Simulation summary

N$_{2}$O$_{5}$Zr$_{4}$ [I4cm] ((110) biaxial strain, ε = -2%) was studied in r2SCAN, where its strain perpendicular to the (110) plane equals 1.697 %.

As$_{2}$MoNi$_{9}$ [P4/mmm] (at the lattice parameters of MoNi$_{9}$Sb$_{2}$) was studied in r2SCAN, where its mean density of states in a window of roughly ±0.4 eV centred on E$_{F}$ equals 0.950 states/eV per atom, its degree of spin polarisation around E$_{F}$ equals -8.52 % and its largest atomic spin magnetic moment equals 0.542 Bohr magnetons.

Experiment gives C10H18Br2N4S2Sn (P-1) a volume of 11.75 Å³/atom (293 K, diffraction). Within PET-OMat-S+D3(BJ) (machine-learned potential), C$_{10}$H$_{18}$Br$_{2}$N$_{4}$S$_{2}$Sn [P$\bar{1}$] is found to have a volume of 11.5 Å³/atom.

Al$_{4}$IrRh$_{3}$ [P4/mmm] (pressurized to 5 GPa) was studied in r2SCAN, where its relative volume change equals -2.115 %.

Within HSE06, Ru2CuNiAl4 [P4mm] (remark: without LO-TO splitting) is found to have a highest-frequency Γ mode without LO–TO splitting of 411 1/cm.

Fe4Ga5Si3 [C2] was studied in r2SCAN (remark: doubtful: the average over energy may be far from the value at the Fermi level itself, and can even change the other way), where its mean density of states in a window of roughly ±0.4 eV centred on E$_{F}$ equals 0.475 states/eV per atom.

Cs2N3Br [P4/mbm] was studied in PBEsol, where its theoretical minimum direct band gap equals 4.050 eV.

Within rSCAN, CuGaMg$_{4}$ [I422] (remark: doubtful: it includes the strain energy of another functional's geometry) is found to have a ΔE$_{f}$ of -0.12 eV/atom.

Within r2SCAN, Al5B2P2As5 [R3m] (+3% biaxial strain in the (0001) plane, other dimensions held) is found to have an electron effective mass m* of 0.26 m₀.

Sr2UZnO6 [Fm-3m] was studied in PBEsol, where its bulk modulus K equals 128 GPa.

CaO$_{3}$Zn$_{2}$ [Immm] was studied in HSE06, where its ΔE$_{f}$ equals -1.90 eV/atom.

IrNi3Co6Al2 [P3m1] (on the lattice of IrNi3Ag6Al2) was studied in HSE06, where its net magnetization equals 1.24 μB/atom.